DFT results

When tetragonal TaAlO$_4$ (P$\bar{4}$m2, no. 115) (pressurized to 3 GPa) is calculated with HSE06@PBE, the computed band-gap energy is 5.08 eV.
When T-La2CuO4 (I4/mmm) is calculated with LDA, the computed band-gap energy is 0.00 eV.
We ran optB88-vdW on monoclinic Al$_2$ZnNiZr$_2$ (C2/m, no. 12) ((001)-plane biaxial strain: -2%) and found that its computed band-gap energy is 0.00 eV.
We ran r2SCAN on orthorhombic Sn$_2$NiAg$_5$ (Pmm2, no. 25) ([001]–[010] shear strain: +2.25%) and found that its computed band-gap energy is 0.00 eV.
When hexagonal Mo$_3$WO$_8$ (P$\bar{6}$m2, no. 187) is calculated with rev-vdW-DF2, the computed band-gap energy is 0.49 eV.
We ran HSE06@PBE on GeSn5N8 (F-43m) (+3% uniaxial strain along [001]) and found that its computed band-gap energy is 1.20 eV.
We ran PBE0@PBE on monoclinic In$_2$YN$_3$ (C2/c, no. 15) ((001)-plane biaxial strain: -4.5%) and found that its computed band-gap energy is 2.77 eV.
We ran LDA on tetragonal SnGeO$_2$ (P4/nmm, no. 129) and found that its computed band-gap energy is 1.04 eV.
When orthorhombic GaIn (Aem2, no. 39) (uniaxial strain ε = +1.2% along [001]) is calculated with LAK, the computed band-gap energy is 0.00 eV.
When tetragonal TiCuLi$_2$NaSe$_4$ (P$\bar{4}$2m, no. 111) (pressurized to 2 GPa) is calculated with PBE, the computed band-gap energy is 1.57 eV.
We ran PBE0@PBE on BeCd2HgTe4 (Pm) (-1.5% biaxial strain in the (010) plane) and found that its computed band-gap energy is 2.02 eV.
We ran LDA on hexagonal Al$_3$Cu$_3$Ni$_2$ (P$\bar{6}$m2, no. 187) and found that its computed band-gap energy is 0.00 eV.
We ran GW (G₀W₀@LDA) on Mo2S3Te (P3m1) (-4.5% biaxial strain in the (0001) plane) and found that its computed band-gap energy is 0.83 eV.
We ran LDA on trigonal TaWS$_3$Se (P3m1, no. 156) (in the WReS$_3$Se lattice) and found that its computed band-gap energy is 0.00 eV.
We ran PBE0@PBE on monoclinic Al$_3$Ga$_3$In$_2$N$_8$ (Pm, no. 6) and found that its computed band-gap energy is 3.32 eV.
When KYHf2O6 (Amm2) is calculated with HSE06, the computed band-gap energy is 5.68 eV.
In the lab, TaO2 (P42/mnm) shows a band gap of 0.3 eV (film, spectroscopic ellipsometry). When tetragonal TaO$_2$ (I4$_1$/amd, no. 141) (in the TiO$_2$ lattice) is calculated with HSE06, the computed band-gap energy is 0.00 eV.
In the lab, TaYO4 (phase not stated) at ambient pressure shows an optical gap of 5.0 eV (luminescence excitation spectrum). We ran GW (G₀W₀@LDA) on tetragonal TaYO$_4$ (P$\bar{4}$m2, no. 115) (pressurized to 6 GPa) (remark: doubtful: the step to a band edge, which was taken from another method's bands, may not hold here) and found that its computed band-gap energy is 3.93 eV.
Measurements on unstrained SnO2 (tetragonal, P42/mnm) find a band gap of 3.54 eV (300 K). We ran AM05+SOC on rutile SnO2 (P42/mnm) (+3% biaxial strain in the (001) plane) and found that its computed band-gap energy is 0.74 eV.
We ran mBJ on rhombohedral Os$_4$GeSi$_3$ (R3, no. 146) ((11$\bar{2}$0)-plane biaxial strain: -1.5%) and found that its computed band-gap energy is 0.47 eV.
We ran GW (G₀W₀@PBEsol) on orthorhombic Zr$_2$PbSrO$_6$ (Pmm2, no. 25) ((010)-plane biaxial strain: +1.6%) and found that its computed band-gap energy is 4.46 eV.
When LiCl (Fm-3m) is measured, the band gap is 9.4 eV. We ran HSE06@PBE on rock-salt LiCl and found that its computed band-gap energy is 7.76 eV.
In experiments on AlSb (sphalerite, F-43m) at ambient pressure, the band gap is 1.6 eV (298 K). When cubic AlSb (F$\bar{4}$3m, no. 216) (pressurized to 1.5 GPa) is calculated with r2SCAN, the computed band-gap energy is 1.48 eV.
We ran PBE on a sheet of CdSe and found that its computed band-gap energy is 0.48 eV.
We ran LDA on trigonal ScGe$_2$SbTe$_5$ (P3m1, no. 156) and found that its computed band-gap energy is 0.42 eV.
When monoclinic WZnO$_4$ ((001)-plane biaxial strain: +1%) is calculated with HSE06@PBE, the computed band-gap energy is 4.65 eV.
When ZnSiO$_3$ ilmenite is calculated with WC, the computed band-gap energy is 3.53 eV.
We ran PBE on monoclinic Pt$_3$TiSi$_4$ (Pm, no. 6) (pressurized to 1.5 GPa) and found that its computed band-gap energy is 0.00 eV.
In the lab, unstrained Cu2O (Pn-3m) shows a band gap of 2.2 eV (0 K). We ran PBEsol on Cu2O (Pn-3m) (-1.2% biaxial strain in the (110) plane) and found that its computed band-gap energy is 0.53 eV.
When tetragonal Cu$_3$Se$_2$ (P$\bar{4}$2$_1$m, no. 113) ((001)-plane biaxial strain: +0.75%) is calculated with PBE, the computed band-gap energy is 0.00 eV.
When trigonal Cd$_5$ZnTe$_6$ (P31m, no. 157) is calculated with rSCAN, the computed band-gap energy is 1.21 eV.
We ran HSE03 on rhombohedral InScN$_2$ (R$\bar{3}$m, no. 166) (uniaxial strain ε = -2.25% along [0001]) and found that its computed band-gap energy is 3.00 eV.